Relaxed structures from a DFT study of interstitial Ta in GeSe2 (I-42d)

They can include metastable forms and reference structures, such as a clean host or a free molecule. Learned potentials proposed many of the starting structures, and made any amorphous part.

A periodic cell (Ge16Se32Ta, charge -1), relaxed in DD-RSH-CAM with forces of up to 0.11 eV/Å left:
49
Lattice="-11.5864 0 0 0 -11.5864 0 -5.7932 -5.7932 9.6418" pbc="T T T"
Ge -5.963 -11.586 0.249
Ge -11.556 -11.48 0.5
Se -3.99 -4.593 0.811
Se -1.871 -2.058 0.878
Se -9.891 -9.646 0.98
Se -1.264 -7.02 1.123
Se -7.267 -7.134 1.342
Se -4.48 -10.152 1.392
Se -10.054 -4.355 1.352
Se -7.358 -1.434 1.4
Ge -11.353 -8.462 2.301
Ge -11.816 -3.106 2.297
Ge -5.811 -3.058 2.364
Ge -5.866 -8.613 2.523
Se -12.829 -9.959 3.389
Se -10.393 -13.118 3.461
Se -4.299 -7.206 3.589
Se -4.467 -13.144 3.698
Se -10.116 -7.032 3.743
Se -13.113 -4.484 3.726
Se -7.277 -9.985 3.845
Se -7.371 -4.287 3.788
Ge -14.309 -8.618 4.668
Ge -8.863 -14.402 4.818
Ge -2.951 -2.949 4.819
Ge -8.816 -8.566 4.94
Se -4.101 -10.213 5.679
Se -12.996 -13.086 5.872
Se -7.516 -12.828 5.984
Se -13.055 -7.241 6.079
Se -10.176 -4.363 6.084
Se -4.328 -4.342 6.139
Se -10.197 -9.876 6.343
Se -7.451 -7.448 6.574
Ge -14.343 -11.583 7.074
Ge -14.55 -5.845 7.342
Ge -8.686 -5.543 7.457
Ge -8.895 -11.729 7.573
Se -6.336 -10.096 7.956
Se -10.511 -13.322 8.214
Se -15.698 -13.041 8.325
Se -10.286 -7.064 8.431
Se -12.993 -15.997 8.45
Se -13.008 -10.204 8.457
Ta -8.592 -9.26 8.517
Se -7.187 -15.831 8.594
Se -15.975 -7.118 8.634
Ge -11.574 -11.748 9.572
Ge -17.054 -11.574 9.568

A periodic cell (Ge16Se32Ta, charge -3), relaxed in DD-RSH-CAM:
49
Lattice="-11.5864 0 0 0 -11.5864 0 -5.7932 -5.7932 9.6418" pbc="T T T"
Ge -0.016 -0.083 0.003
Se -4.505 -4.136 0.943
Se -7.234 -7.365 1.039
Se -4.619 -10.492 1.15
Se -10.13 -10.178 1.111
Se -1.179 -7.166 1.105
Se -10.128 -4.188 1.213
Se -1.446 -1.44 1.274
Se -7.548 -1.39 1.571
Ge -5.851 -8.845 2.26
Ge -11.448 -8.651 2.326
Ge -5.875 -2.829 2.401
Ge -11.739 -3.017 2.487
Se -4.421 -7.286 3.338
Se -9.96 -7.12 3.303
Se -13.091 -9.999 3.359
Se -7.28 -10.097 3.646
Se -13.287 -4.319 3.581
Se -7.278 -4.309 3.659
Se -10.328 -13.2 3.763
Se -4.517 -13.112 3.774
Ge -2.925 -8.587 4.62
Ge -8.645 -8.497 4.709
Ge -8.738 -14.525 4.913
Ge -14.462 -14.33 5.17
Se -10.304 -9.882 5.548
Se -4.234 -10.141 5.789
Se -4.49 -4.532 5.764
Se -13.147 -7.177 5.901
Se -7.125 -7.187 5.905
Se -10.124 -4.519 6.039
Se -7.557 -12.86 6.069
Se -12.309 -12.043 6.58
Ge -14.672 -5.777 7.102
Ge -8.682 -5.997 7.193
Ge -14.292 -11.086 7.343
Ge -8.972 -11.784 7.742
Ta -11.037 -10.04 7.968
Se -13.257 -15.945 8.322
Se -15.678 -12.808 8.257
Se -7.178 -10.28 8.411
Se -15.952 -7.279 8.428
Se -7.335 -16.105 8.468
Se -9.984 -7.514 8.478
Se -13.358 -9.555 8.845
Se -9.605 -13.681 9.058
Ge -11.392 -12.214 9.271
Ge -11.988 -6.052 9.545
Ge -17.159 -11.507 9.556

A periodic cell (Ge16Se32Ta, charge +1), relaxed in HSE06:
49
Lattice="-11.5864 0 0 0 -11.5864 0 -5.7932 -5.7932 9.6418" pbc="T T T"
Ge -0.168 -5.641 0.035
Ge -6.001 -6.075 0.201
Se -10.189 -10.073 1.03
Se -4.387 -10.254 1.066
Se -1.546 -7.269 1.088
Se -7.268 -1.542 1.222
Se -7.462 -7.514 1.32
Se -10.215 -4.368 1.307
Se -4.551 -4.536 1.401
Se -1.388 -1.373 1.37
Ge -5.853 -8.912 2.332
Ge -11.673 -8.707 2.258
Ge -11.57 -2.879 2.518
Ge -5.847 -2.855 2.559
Se -7.519 -10.247 3.364
Se -13.052 -10.16 3.514
Se -4.474 -7.417 3.542
Se -10.349 -7.229 3.533
Se -7.293 -4.339 3.65
Se -4.35 -13.004 3.674
Se -13.08 -4.275 3.68
Se -10.126 -13.072 3.755
Ge -8.836 -8.637 4.62
Ge -2.866 -8.701 4.711
Ge -14.518 -14.45 4.912
Ge -8.714 -14.537 4.951
Se -7.263 -7.361 5.835
Se -9.816 -10.403 5.923
Se -13.095 -7.209 5.924
Se -4.231 -10.092 6.044
Se -10.163 -4.534 5.99
Se -13.039 -13.056 6.136
Se -4.382 -4.319 6.079
Ge -7.323 -10.96 6.177
Se -7.361 -13.4 6.471
Ge -8.653 -5.946 7.117
Ge -14.56 -5.854 7.186
Ge -14.413 -11.518 7.274
Se -13.014 -16.099 8.366
Se -7.322 -16.114 8.431
Se -16.001 -12.806 8.449
Se -10.089 -7.469 8.381
Se -15.975 -7.304 8.401
Se -10.001 -12.52 8.501
Ta -9.85 -9.979 8.454
Se -12.912 -10.152 8.611
Se -7.406 -9.737 8.588
Ge -11.638 -5.969 9.592
Ge -5.794 -5.865 9.627

A periodic cell (Ge16Se32Ta, charge +1), relaxed in DD-RSH-CAM:
49
Lattice="-11.5864 0 0 0 -11.5864 0 -5.7932 -5.7932 9.6418" pbc="T T T"
Ge -0.072 -5.856 0.036
Se -4.124 -10.19 1.147
Se -7.072 -7.266 1.136
Ta -1.61 -10.428 1.229
Se -10.377 -4.262 1.212
Se -4.283 -4.304 1.174
Se -7.057 -1.363 1.199
Se -10.655 -10.264 1.263
Se -1.423 -7.36 1.376
Se -1.833 -1.295 1.365
Ge -5.613 -8.642 2.358
Ge -5.721 -2.893 2.393
Ge -11.736 -2.727 2.46
Ge -11.307 -8.488 2.611
Se -7.306 -4.292 3.433
Se -10.113 -12.927 3.498
Se -7.118 -10.093 3.476
Se -4.247 -7.226 3.633
Se -9.868 -7.027 3.723
Se -13.016 -4.261 3.722
Se -4.423 -13.091 3.777
Se -12.844 -9.927 3.816
Ge -8.469 -8.632 4.737
Ge -8.678 -2.813 4.657
Ge -14.506 -14.492 4.93
Ge -14.519 -8.635 4.979
Se -7.143 -6.965 5.773
Se -7.236 -13.021 5.922
Se -10.142 -4.138 5.944
Se -9.959 -10.01 5.952
Se -13.106 -12.99 6.096
Se -4.375 -10.132 6.085
Se -13.031 -7.184 6.057
Se -4.303 -4.355 6.167
Ge -8.741 -5.65 7.037
Ge -8.681 -11.616 7.127
Ge -14.52 -11.552 7.323
Ge -14.427 -5.772 7.359
Se -10.018 -7.222 8.248
Se -6.978 -16.261 8.338
Se -10.175 -12.976 8.331
Se -12.846 -15.911 8.398
Se -7.289 -10.245 8.449
Se -13.059 -10.112 8.491
Se -15.91 -13.028 8.552
Ge -6.419 -7.162 8.594
Se -15.567 -7.123 8.877
Ge -11.432 -5.83 9.524
Ge -11.523 -11.514 9.6

A periodic cell (Ge16Se32Ta, charge +2, net moment 1 μB), relaxed in r2SCAN+rVV10:
49
Lattice="-11.5864 0 0 0 -11.5864 0 -5.7932 -5.7932 9.6418" pbc="T T T"
Ge -11.434 -5.667 0.49
Se -1.593 -8.118 0.947
Se -4.349 -10.171 1.145
Se -4.573 -4.192 1.08
Se -9.856 -4.039 1.139
Se -10.013 -10.326 1.19
Se -7.324 -7.258 1.194
Se -7.291 -1.487 1.195
Se -1.362 -1.444 1.2
Ta -2.452 -5.852 1.261
Ge -5.739 -8.637 2.301
Ge -11.508 -8.995 2.437
Ge -11.433 -2.831 2.387
Ge -5.893 -2.78 2.573
Se -12.976 -4.521 3.342
Se -4.122 -7.141 3.387
Se -10.213 -7.347 3.537
Se -4.217 -13.044 3.557
Se -7.119 -10.093 3.562
Se -13.008 -10.327 3.729
Se -7.22 -4.287 3.802
Se -10.251 -13.001 3.852
Ge -8.685 -8.734 4.741
Ge -2.906 -3.032 4.74
Ge -14.385 -8.715 4.763
Ge -8.711 -14.431 4.956
Se -4.387 -10.096 5.926
Se -12.977 -7.223 5.945
Se -10.141 -10.161 5.986
Se -7.273 -7.329 5.978
Se -4.348 -4.416 5.97
Se -13.151 -13.152 6.054
Se -10.128 -4.32 6.137
Se -7.222 -13.007 6.157
Ge -14.659 -11.647 7.19
Ge -8.681 -5.865 7.21
Ge -14.46 -5.847 7.181
Ge -8.657 -11.483 7.257
Se -7.033 -16.085 8.216
Se -13.047 -10.204 8.192
Se -15.849 -7.367 8.335
Se -13.038 -15.98 8.398
Se -10.097 -7.266 8.489
Se -16.093 -12.932 8.607
Se -9.858 -12.849 8.877
Se -7.411 -10.18 8.852
Ge -11.785 -11.571 9.612
Ge -17.26 -5.914 9.556
Ge -11.618 -5.83 9.628

A periodic cell (Ge16Se32Ta, net moment 1 μB), relaxed in r2SCAN+rVV10:
49
Lattice="-11.5864 0 0 0 -11.5864 0 -5.7932 -5.7932 9.6418" pbc="T T T"
Ge -5.75 -11.515 0.054
Ge -6.06 -5.875 0.149
Ge -11.484 -5.589 0.457
Se -1.542 -8.14 0.817
Se -10.076 -10.327 1.125
Se -4.555 -4.206 1.079
Se -9.863 -3.971 1.104
Se -7.23 -1.483 1.133
Se -1.387 -1.388 1.203
Se -4.459 -10.114 1.381
Se -7.373 -7.324 1.351
Ta -2.419 -5.879 1.374
Ge -11.576 -8.995 2.389
Ge -11.416 -2.756 2.385
Ge -5.849 -2.764 2.543
Ge -5.885 -8.715 2.862
Se -3.811 -6.81 3.348
Se -12.924 -4.471 3.355
Se -7.673 -10.395 3.462
Se -4.22 -12.992 3.571
Se -10.313 -7.394 3.569
Se -10.159 -12.876 3.754
Se -13.022 -10.254 3.788
Se -7.218 -4.209 3.808
Ge -14.312 -8.516 4.745
Ge -2.87 -2.968 4.74
Ge -8.867 -8.897 4.765
Ge -8.727 -14.349 4.943
Se -7.346 -7.407 5.821
Se -4.341 -9.969 5.868
Se -10.159 -4.323 6.007
Se -4.297 -4.325 6.025
Se -13.14 -13.068 6.061
Se -12.891 -7.187 6.121
Se -10.291 -10.137 6.229
Se -7.294 -12.986 6.267
Ge -8.711 -5.9 7.07
Ge -14.669 -11.556 7.187
Ge -14.412 -5.768 7.239
Ge -8.732 -11.467 7.393
Se -7.109 -16.09 8.084
Se -15.882 -7.296 8.291
Se -13.054 -10.232 8.35
Se -10.105 -7.202 8.445
Se -13.049 -15.901 8.512
Se -16.181 -12.845 8.516
Se -7.454 -10.059 8.835
Se -9.891 -12.886 8.976
Ge -5.752 -5.872 9.488
